Simulation summary

- Ti3MoAl2N2 (space group P3m1): PBE lattice constant a 2.997 Å, lattice constant c 13.58 Å
- Ru8Ge2BP (space group I4mm): PET-OMat-S (machine-learned potential) formation energy 0.04 eV per atom
- PtCoNi6 (space group P4/mmm): EAM (force field) volume 11.2 Å³ per atom
- α-tin monosulfide, freestanding sheet, 3L: LDA electron affinity 3.76 eV [experiment: SnS (Pnma): electron affinity 3.65 eV (single crystal, 300 K, XPS and IPES)]
- Mg2SSe (space group R3m), (11-20) slab, t_film = 4.1 Å: r2SCAN ionization potential 6.79 eV
- SnGeS3 (space group P21/c): rVV10 mean distance from S to its nearest neighbour 2.257 Å
- CoPd3Ni2 (space group C2/m): PET-OMat-S (machine-learned potential) formation energy 0.07 eV per atom
- Li4RhH4 (space group I4/m): PBEsol volume 8.8 Å³ per atom [experiment: volume 9.18 Å³/atom (diffraction)]